1. MgGaAlSe2TeS (P1), P1 order with 50% unlike pairs: HSE06 hybrid DFT V/N 26.4 Å³ per atom
2. rubidium potassium copper arsenide RbK4CuAs2 (R-3m): HSE06 hybrid DFT V/N 31.9 Å³ per atom
3. SrNi$_{2}$Ga$_{2}$ (I4/mmm): SevenNet-0 (machine-learned potential) V/N 18.8 Å³ per atom
4. Fe$_{2}$Mn$_{3}$Pt (P$\bar{3}$m1), -1.2% biaxial strain parallel to (0001): DFT (PBEsol) V/N 11.9 Å³ per atom
5. PtPd$_{2}$Tl (P4/mmm), +0.8% biaxial strain parallel to (001): DFT (PBEsol) V/N 16.3 Å³ per atom
6. MnSnPAs (I2$_{1}$2$_{1}$2$_{1}$): DFT (PBEsol) (remark: not the ground state) V/N 22.5 Å³ per atom
7. LaPd$_{4}$Al$_{2}$ (I4/mmm): r2SCAN meta-GGA V/N 17.3 Å³ per atom
8. La$_{2}$RhCuB$_{2}$N$_{2}$ (P$\bar{4}$m2): HSE12 V/N 13.7 Å³ per atom
9. In$_{2}$Tl$_{2}$Al$_{3}$Sb$_{7}$ (R3m): r2SCAN meta-GGA V/N 33.3 Å³ per atom
10. L12 CrPt$_{3}$ (Pm$\bar{3}$m), -1.5% biaxial strain parallel to (110): CHGNet 0.3.0 (machine-learned potential) V/N 14.9 Å³ per atom; vs experiment: unstrained CrPt3 (Pm-3m): volume 14.52 Å³/atom (diffraction)
11. ZrNb$_{2}$C$_{2}$ (Immm): AM05 V/N 13.9 Å³ per atom
12. KAgF2 (Pmma): r2SCAN meta-GGA V/N 16.3 Å³ per atom